First-principles data

crystal  symmetry  system  method  remark  result  observed
SnMoS4  P-6m2, hexagonal  -  DFT-LDA  doubtful: it includes the strain energy of another functional's geometry  formation energy from the elements -0.52 eV atom⁻¹  -
WNbAlC  P-3m1, trigonal  -  LAK  -  mean density of states in a window of roughly ±0.2 eV centred on EF 0.362 states/eV per atom  -
PbZrO3  Amm2  +2% biaxial strain in the (001) plane  GLLB-SC  -  calculated minimum vertical band gap 5.035 eV  -
ScB2As3  P-3m1, trigonal  at the lattice parameters of AlB2As3  PBE+D3(BJ)  -  mean density of states in a window of roughly ±0.4 eV centred on EF 0.533 states/eV per atom  -
FeCo2Ni  P4/mmm, tetragonal  at the lattice parameters of FePt2Ni  DFT (PBEsol)  -  mean density of states in a window of roughly ±0.2 eV centred on EF 1.164 states/eV per atom; spin polarization P close to the Fermi level -69.95 %; largest local spin magnetic moment μ_spin 2.896 μ_B  -
Ti2V2Mn2FeCo  P4mm, tetragonal  ε = +2% along [001], all other strain components zero  SevenNet-0 (machine-learned potential)  -  strain energy 4.322 meV atom⁻¹; applied uniaxial stress (σ > 0 for tension) 5.320 GPa  -
SrAu2O4  I41/a  -  DFT (PBEsol)  -  calculated minimum vertical band gap 1.556 eV  -
Pd4Se  P-421c, tetragonal  -  r2SCAN meta-GGA  -  mass density 10.56 g cm⁻³; nearest-neighbor distance averaged over all atoms 2.471 angstrom; a-axis length 5.276 angstrom; c-axis length 5.701 angstrom; average distance from the Se site to its 8 nearest neighbors 2.492 angstrom  density 10.74 g/cm³ (pycnometry), a = 5.23, c = 5.646 Å
cubic strontium titanate  -  at p = 10 GPa  DFT-LDA  -  calculated energy gap 1.92 eV  SrTiO3 (Pm-3m) at ambient pressure: band gap 3.2 eV (bulk)
Zn4InGaO7  P63/mmc, hexagonal  -  HSE03  -  calculated minimum vertical band gap 2.398 eV  -
L12 Pd3Au  Pm-3m  -  DFT (PBE)  -  C44 68.42 GPa; ν_VRH 0.369; speed of sound (longitudinal, polycrystalline) 4.078 km s⁻¹; transverse sound velocity vt of the polycrystalline aggregate 1.860 km s⁻¹; elastic Debye temperature θD 248.1 K  -
Ca2BeF6  Immm, orthorhombic  -  DFT (PBEsol)  -  mean atomic volume 11.9 Å³ per atom  -